{"compound": "Nd2Ti2O7", "space_group": "Fd-3m", "system": "ion: O, by: vacancy, directions: 3", "method": "r2SCAN+U (on a learned potential's structures, which DFT didn't relax again where its forces were small, with any size correction from that potential's own relaxations)", "migration barrier for O by vacancies in all three directions [eV]": 0.44}
{"compound": "Na2IrN", "space_group": "P3121", "method": "r2SCANh", "net magnetic moment [μB/atom]": 0.00}
{"compound": "PbO", "space_group": "Imma", "system": "(0 3 1) surface", "method": "r2SCAN", "surface energy [J/m2]": 0.23}
{"compound": "LiZnBe2AlS5", "space_group": "Cmc21", "method": "r2SCAN+rVV10", "formation energy [eV/atom]": -1.24}
{"compound": "MgZnSnO4", "space_group": "I-42d", "system": "(0 0 1) surface", "method": "r2SCAN", "surface energy [J/m2]": 1.35}
{"compound": "Mg7RuMo16O56", "space_group": "P1", "method": "HSE06", "calculated band gap [eV]": 1.30}
{"compound": "KInGe4Se6S4", "space_group": "C2221", "method": "derived from HSE06, and from the study of doping limits (r2SCAN+rVV10, against HSE06's band edges)", "span between the two doping limits [eV]": 0.97}
{"compound": "As2Te3", "space_group": "Pnma", "experiment": "As2Te3 (C2/m): volume = 28.35 Å³/atom (300 K, diffraction)", "method": "r2SCAN+rVV10", "volume [Å³/atom]": 30.3}
{"compound": "KNaGa2O4", "space_group": "Pc", "method": "HSE06", "volume [Å³/atom]": 14.5}
{"compound": "Li3LuO3", "space_group": "P21/m", "method": "DD-r2SCANH with spin-orbit coupling", "calculated band gap [eV]": 7.85}
{"compound": "Mg2ScAlO5", "space_group": "Cmcm", "method": "r2SCAN", "density [g/cm³]": 3.92, "energy above competing phases [meV/atom]": 43, "cohesive energy [eV/atom]": 6.09}
{"compound": "Rb2NaYH6", "space_group": "Fm-3m", "method": "an estimate of Ce³⁺'s light (r2SCAN+U ΔSCF and a learned potential's force constants, scaled to measurement)", "estimated energy of Ce³⁺'s 5d-4f emission [eV]": 1.91}
{"compound": "Ti3C2O2", "space_group": "R-3m", "method": "r2SCAN", "density [g/cm³]": 4.27, "energy above competing phases [meV/atom]": 141, "cohesive energy [eV/atom]": 6.87, "states at Fermi level [per eV per atom]": 0.11}
{"compound": "SrLaRu2O6", "space_group": "Pmn21", "system": "(010) surface", "method": "r2SCAN", "surface energy [J/m2]": 1.21}
{"compound": "half-Heusler TiRhSb", "method": "r2SCAN", "formation energy [eV/atom]": -0.94}
{"compound": "Hf3In2C2", "space_group": "P-3m1", "method": "PBEsol", "volume [Å³/atom]": 17.1}